First-principles data

TiWSi4 (space group F222), (110) surface, 4.0 Å film / LDA / electronic DOS in a window of about ±0.2 eV centered on the Fermi energy 0.603 states/eV per atom
CsCl-type cesium bromide (110), 6.0 Å thick / PBEsol / ionization energy 5.3 eV; vs experimental value: CsBr (Pm-3m): ionisation energy = 7.29 eV (photoelectric threshold)
barium niobium sulfide BaNbS₃ (space group No. 194) / r2SCAN / calculated E_gap 0.0 eV
ZrSnTe4 (space group P-3m1), Bi substituting for Te (next to 3 Zr), 6.25% Bi / rev-vdW-DF2 / electronic DOS in a window of about ±0.4 eV centered on the Fermi energy 0.505 states/eV per atom
Heusler ScCu2In (space group Fm-3m), (110) surface, 6.8 Å film / PBE / surface energy γ 1.3 J m⁻²
rucklidgeite (Bi₂PbTe₄) / r²SCAN+rVV10 / me* 0.14 m_0
ordered Ge₀.₂₅Si₀.₇₅O₂ (space group No. 10), aluminum on the germanium site (Al_{Ge}), 1 out of 4 / PBE / energy of substitution -2.6 eV
lead zinc sulfide PbZnS₂ (space group No. 8), (010) surface, 7.5 Å thick / HSE06@PBE (remark: doubtful: the cells may differ in a second way, such as a distortion that only some of them made, so their differences needn't come from the stated change) / ionization energy 5.8 eV
HgCd₂S₂Se (space group No. 156) / PET-OMAD-S (machine-learned potential) / average volume per atom 26 Å³/atom
hcp nickel (0001), 4.0 Å thick / WC (remark: doubtful: it includes the strain energy of another functional's geometry) / surface energy γ 2.2 J m⁻²; vs experimental value: Ni (Fm-3m): mean surface energy = 1.82 J/m²
ordered Al₀.₅Ga₀.₅N (space group No. 123) / PBEsol / highest phonon frequency at q = 0 for the cell used in the calculation 641.3 cm^-1 / energy of mixing ΔE_mix (reference states: AlN and GaN, both in space group Fm3̄m) 35.34 meV atom⁻¹
ordered In₀.₄Ga₀.₆N (space group No. 160), neutral missing nitrogen atom (V_{N}) (site 5 of 5), 30-atom host supercell / B3LYP / calculated largest gap near EF 1.412 eV / calculated energy gap between occupied and unoccupied states 0.000 eV; vs experimental value: In0.4Ga0.6N (alloy, P63mc): band gap = 2.05 eV (film, optical transmission)